According to PBEsol, Ti4Mo2CN in P-3m1 (remark: doubtful: it includes the strain energy of another functional's geometry) has a ΔH_f of -0.7 eV atom⁻¹.

At the MACE-MPA-0 (machine-learned potential) level, AlFeLa₂O₆ in No. 225 shows a Hill-averaged shear modulus G_H of 97.85 GPa, a polycrystalline Young's modulus (Hill) of 244.6 GPa, an elastic constant C11 of 279.8 GPa, an elastic constant C12 of 104.8 GPa, an elastic constant C44 of 105.4 GPa and a polycrystalline Poisson's ratio ν (Hill average) of 0.250.

At the Stillinger-Weber (force field) level, ZnHg₃S₂Se₂ in No. 156 shows an elastic constant C44 of 21.72 GPa, a polycrystalline Poisson's ratio ν (Hill average) of 0.336, a longitudinal wave velocity of the polycrystalline aggregate of 3.635 km s⁻¹, a transverse sound velocity v_t of the polycrystalline aggregate of 1.806 km s⁻¹ and a Debye temperature from elastic constants of 206.0 K.

According to WC, Nb₂TiCN₂ in No. 107 (shear strain of +6.75% between the [001] and [100] directions) has a N(E) within ~0.2 eV of E_F of 0.411 states/eV per atom.

At the r2SCAN level, ZrSn2PtSe8 in C2/m (+3% shear strain between [001] and [010]) shows an average nearest-neighbor distance ⟨d_NN⟩ of 2.602 Å, a shortest Pt nearest-neighbour distance of 2.519 Å and a maximum first-shell Pt–neighbour separation r_max of 2.559 Å.

At the PBE level, Ni₂PF in No. 166 shows a N(E) within ~0.2 eV of E_F of 0.369 states/eV per atom and a ⟨v_F⟩ of 2.446 10⁵ m/s.

According to PBE, wurtzite aluminium nitride (-2.4% (101̄0) biaxial strain, out-of-plane dimension fixed) has an electron effective mass m* of 0.31 mₑ.

At the PBEsol level, MgSrOS in No. 160 shows a directionally averaged hole effective mass (harmonic mean) of 0.613 mₑ.

According to PBEsol, Sn₃GeO₈ in No. 65 has a computed band-gap energy of 0.5 eV.

At the PBE level, Al₂Pt₄FeMn in No. 166 (remark: doubtful: it includes the strain energy of another functional's geometry) shows a ΔH_f of -0.7 eV atom⁻¹.

According to r2SCAN+D3(BJ), Mo₂SSe₂Te in No. 156 (P3m1 ordering, 4% unlike pairs) has a mass per unit volume of 6.743 g/cm3, an average nearest-neighbor distance ⟨d_NN⟩ of 2.522 Å, a unit cell dimension a of 3.323 Å and a cell parameter along the c axis of 26.24 Å.

At the PBEsol level, K2NiF4-type distrontium stannate in No. 139 (biaxially strained by -2.4% in the (100) plane) shows an electron effective mass m* of 0.36 mₑ.

According to PBEsol, TiZr₂HfSe₈ in No. 121 has a ΔH_f of -1.0 eV atom⁻¹.

At the HSE06@PBE level, HfGeSiO₆ in No. 3 shows a computed direct band gap of 6.402 eV.

According to MACE-MPA-0 (machine-learned potential), a sheet of Bi4S3Te3 (+1.6% biaxial strain in its plane) has a total energy per atom referenced to zero strain of 3.336 meV atom⁻¹ and an average in-plane stress σ_2D (+ tensile, − compressive) of 1.046 N/m.

At the MEAM (force field) level, Ni₂CoMn in No. 47 (-3% uniaxial strain parallel to [001]) shows a total energy per atom referenced to zero strain of 7.102 meV atom⁻¹ and a uniaxial stress (+ tensile, − compressive) of -7.062 GPa.

At the optB88-vdW level, Pb₂LaNaO₆ in No. 123 (remark: doubtful) shows a N(E) within ~0.2 eV of E_F of 0.059 states/eV per atom.

According to TASK, AlGa₂InAs₄ in No. 8 (under uniaxial strain of +1.5% in the [001] direction, other dimensions fixed) has a computed direct band gap of 1.697 eV.

At the CHGNet 0.3.0+D3(BJ) (machine-learned potential) level, ZrS₂ (zirconium disulphide) in No. 164 shows a min. optical phonon freq. at Γ (imag. as negative) of 124.1 cm^-1.

At the PBEsol level, Bi₂Ag in No. 191 shows a N(E) within ~0.2 eV of E_F of 0.431 states/eV per atom and a ⟨v_F⟩ of 9.608 10⁵ m/s.

According to SevenNet-0 (machine-learned potential), Co2PtNi in Pmmm has a mean atomic volume of 12 A^3/atom.

According to r2SCAN, VTaN₂ in No. 187 has a min. optical phonon freq. at Γ (imag. as negative) of 222.1 cm^-1.

At the PET-OMat-S (machine-learned potential) level, IrCo2 in P3m1 (-2% biaxial strain in the (0001) plane) shows a mean atomic volume of 12 A^3/atom.

According to LDA, InY₂N₃ in No. 164 has a mean atomic volume of 13 A^3/atom.

According to PBE, wurtzite gallium monoarsenide (biaxially strained by +2.4% in the (0001) plane) has a mean atomic volume of 25 A^3/atom. In experiments on unstrained GaAs (F-43m), the volume is 22.59 Å³/atom (diffraction).

According to LDA, ZnMgSe₂ in No. 31 has a directionally averaged hole effective mass (harmonic mean) of 0.349 mₑ.

At the HSE06 level, PtP₂ (platinum diphosphide) in No. 205 (in the unit cell of PtAs₂) shows a computed band-gap energy of 0.9 eV.

According to r2SCAN, TiTl₂F₆ in No. 164 has a Hill-averaged shear modulus G_H of 11.77 GPa, a polycrystalline Young's modulus (Hill) of 31.86 GPa, an elastic constant C11 of 56.09 GPa, an elastic constant C12 of 35.22 GPa and an elastic constant C13 of 25.75 GPa.

According to PET-OMat-S (machine-learned potential), Ga3NAs2 in P3m1 has a mean atomic volume of 20 A^3/atom.

According to AM05, FeNaCs₂F₆ in No. 225 has a net magnetic moment μ of 0.5 μ_B/atom.

At the SevenNet-l3i5 (machine-learned potential) level, Ti₃SiC₄ in No. 215 shows a mean atomic volume of 13 A^3/atom.

At the PBEsol level, TiSi₂C₃ in No. 156 (at 5 gigapascals) shows a N(E) within ~0.2 eV of E_F of 0.336 states/eV per atom.